{"formula": "Cu2 Te3 Ti1", "sg": "No. 12", "lab value": "volume = 23.34 Å³/atom (diffraction)", "xc": "DFT (r2SCAN)", "volume [Å³ per atom]": 23.7}